In the lab, YbAs (Fm-3m) shows a = 5.698 Å (NaCl type). With PBE0, we obtain for YbAs (space group Fm-3m) an a-axis length of 5.877 angstrom. Measurements on SnAu (P63/mmc) find a = 4.31, c = 5.5 Å (NiAs type, composition may deviate from nominal). Calculations on delta-SnAu (space group P6_3/mmc) with MS2 yield an a-axis length of 4.368 angstrom and a c lattice constant of 5.535 angstrom. In the lab, ThC (Fm-3m) shows a = 5.346 Å (fcc). With HSEsol, we obtain for B1 ThC an a-axis length of 5.320 angstrom. In experiments on Pb2VO8Se2Cl (P21), a = 8.333, b = 5.317, c = 10.71 Å (single crystal, 293 K, single-crystal X-ray diffraction, on the paper's own axes). With rVV10, we obtain for Pb2VO8Se2Cl (space group P2_1) an a-axis length of 8.391 angstrom, a lattice constant b of 5.367 angstrom, a c lattice constant of 10.717 angstrom and an angle between the a and c axes of 111.31 °. Calculations on Rb2In2Te6O16 (space group P-1) with GGA-PBEsol yield an a-axis length of 5.781 angstrom, a lattice constant b of 7.567 angstrom, a c lattice constant of 11.084 angstrom, an interaxial angle alpha of 79.00 °, an angle between the a and c axes of 89.70 ° and an angle between the a and b axes of 71.52 °. As measured, Pb2Pd (I4/mcm) has a = 6.84, c = 5.82 Å (CuAl2 type (C16)). Calculations on Pb2Pd (space group I4/mcm) with vdW-DF3-opt2 yield an a-axis length of 6.948 angstrom and a c lattice constant of 5.877 angstrom. Experimentally, Co2MnSi (Fm-3m) has a = 5.65 Å (L2_1 Heusler). Calculations on Heusler Co2MnSi (space group Fm-3m) with DFT-LDA yield an a-axis length of 5.507 angstrom. Experimentally, RbSb (P212121) has a = 7.315, b = 7.197, c = 12.815 Å (on the paper's own axes). Calculations on RbSb (space group P2_12_12_1) with GGA-PBE yield an a-axis length of 7.358 angstrom, a lattice constant b of 7.500 angstrom and a c lattice constant of 13.027 angstrom. With GGA-PBE, we obtain for ZrPt (space group Cmcm) an a-axis length of 3.451 angstrom, a lattice constant b of 10.413 angstrom and a c lattice constant of 4.312 angstrom. In the lab, YSi2 (P6/mmm) shows a = 3.85, c = 4.14 Å (AlB2 type). With B3LYP, we obtain for AlB2-type YSi2 an a-axis length of 4.115 angstrom and a c lattice constant of 4.055 angstrom. With r²SCAN, we obtain for ICl (space group P2_1/c) an a-axis length of 12.532 angstrom, a lattice constant b of 4.433 angstrom, a c lattice constant of 11.811 angstrom and an angle between the a and c axes of 114.57 °. With HSE06+D3, we obtain for K2SiO3 (space group P2_1/c) an a-axis length of 6.199 angstrom, a lattice constant b of 12.583 angstrom, a c lattice constant of 15.549 angstrom and an angle between the a and c axes of 107.48 °. With HSEsol, we obtain for ZnBaP2O7 (space group P-1) an a-axis length of 5.272 angstrom, a lattice constant b of 7.342 angstrom, a c lattice constant of 7.522 angstrom, an interaxial angle alpha of 102.58 °, an angle between the a and c axes of 92.73 ° and an angle between the a and b axes of 94.27 °. Experiment gives BaGd2ZnO5 (Pnma) a = 12.494, b = 5.774, c = 7.157 Å (diffraction, on the paper's own axes). Calculations on BaGd2ZnO5 (space group Pnma) with RPBE yield an a-axis length of 12.677 angstrom, a lattice constant b of 5.862 angstrom and a c lattice constant of 7.309 angstrom. Calculations on α-Na2B4O7 with r2SCAN+rVV10 yield an a-axis length of 6.471 angstrom, a lattice constant b of 8.527 angstrom, a c lattice constant of 10.383 angstrom, an interaxial angle alpha of 93.39 °, an angle between the a and c axes of 94.94 ° and an angle between the a and b axes of 90.46 °. Experimentally, InN (P63mc) has a = 3.548 Å (hexagonal). With PBE+D3, we obtain for InN an a-axis length of 3.555 angstrom and a c lattice constant of 5.746 angstrom.